Computed values

Crystal; Space group; Method; Remark; Formation energy from the elements [eV per atom]; measured
TaSrNO₂; I4cm, No. 108; DFT (PBEsol); -; -2.47; -
Cu₅Si; R32, No. 155; r2SCAN+SOC; -; -0.05; -
Sr3W2O9; R-3m; WC; doubtful: it includes the strain energy of another functional's geometry; -2.74; -
SnPb₃MgTe₅; R3m, No. 160; mBEEF; -; -0.46; -
Al₃Ga₃N₅As; P3m1, No. 156; r2SCAN meta-GGA; -; -0.78; -
Lu4CS3; I4/mmm; WC; doubtful: it includes the strain energy of another functional's geometry; -1.77; -
Ta3Ga; Pmmn; DFT (PBEsol); -; -0.03; -
Ga₃AlN₃P; Cm, No. 8; optB88-vdW; doubtful: it includes the strain energy of another functional's geometry; -0.56; -
Li₄RbCsP₂; Pmm2, No. 25; r2SCAN meta-GGA; -; -0.65; -
VNbO₅; P4/nmm, No. 129; rSCAN; doubtful: it includes the strain energy of another functional's geometry; -2.72; -
Sc₂GeS₄; R3̄m, No. 166; rVV10; -; -0.88; -
reidite (ZrSiO₄); -; AM05; doubtful: it includes the strain energy of another functional's geometry; -3.06; ZrSiO4 (I41/amd): formation enthalpy = -2024 kJ/mol (298 K, NIST-JANAF thermochemical tables)
NbTa₂AsP₂; Amm2, No. 38; TM; -; -0.92; -
ordered Hf₀.₇₅Zr₀.₂₅N; Pmm2, No. 25; DFT (PBEsol); -; -1.86; -
CuPtHf₄; P4/mmm, No. 123; TPSS; doubtful: it includes the strain energy of another functional's geometry; -0.44; -
Ta₂Na₂SeS₃; P3m1, No. 156; r2SCAN meta-GGA; -; -1.31; -
Zn₆Au₂AgHf₃; Immm, No. 71; r2SCAN meta-GGA; -; -0.16; -
PbCs₂Br₆; Fm3̄m, No. 225; DFT-LDA; doubtful: it includes the strain energy of another functional's geometry; -1.40; -
YFeOSe2; C2/m; r2SCAN meta-GGA; doubtful; -1.78; -
In₄ZnPd; P4/mmm, No. 123; DFT-LDA; doubtful: it includes the strain energy of another functional's geometry; -0.21; -
Mg₄SSeTe₂; Amm2, No. 38; PET-OMat-S (machine-learned potential); -; -1.07; -
GaZn₂Y₃; P3̄m1, No. 164; HSE06 hybrid DFT; doubtful: it includes the strain energy of another functional's geometry; -0.51; -
Ag₄SiGeSeS₅; Cm, No. 8; r2SCAN meta-GGA; -; -0.36; -
ordered Hg₀.₇₅Cd₀.₂₅Se; R3m, No. 160; PET-OMat-S (machine-learned potential); -; -0.30; -
Al₃GaInP₅; R3m, No. 160; DFT (PBEsol); -; -0.45; -
NaTlFe2S4; C2; PET-OMat-S (machine-learned potential); -; -0.53; -
Al₆IrNiRh₄; I4/mmm, No. 139; r2SCAN meta-GGA; -; -1.05; -
Ba₃As₆N₈O₆; P3̄, No. 147; SCAN; doubtful: it includes the strain energy of another functional's geometry; -0.99; -
SiF3; Fm-3m; RPA@r2SCAN; -; -2.66; -
ZrTiCuIn; P4mm; mBEEF; doubtful: it includes the strain energy of another functional's geometry; -0.22; -
Al₃Co₂Ni; P4/mmm, No. 123; DFT-LDA; doubtful: it includes the strain energy of another functional's geometry; -0.65; -
Tl3InP2Sb2; C2; optB88-vdW; doubtful: it includes the strain energy of another functional's geometry; 0.15; -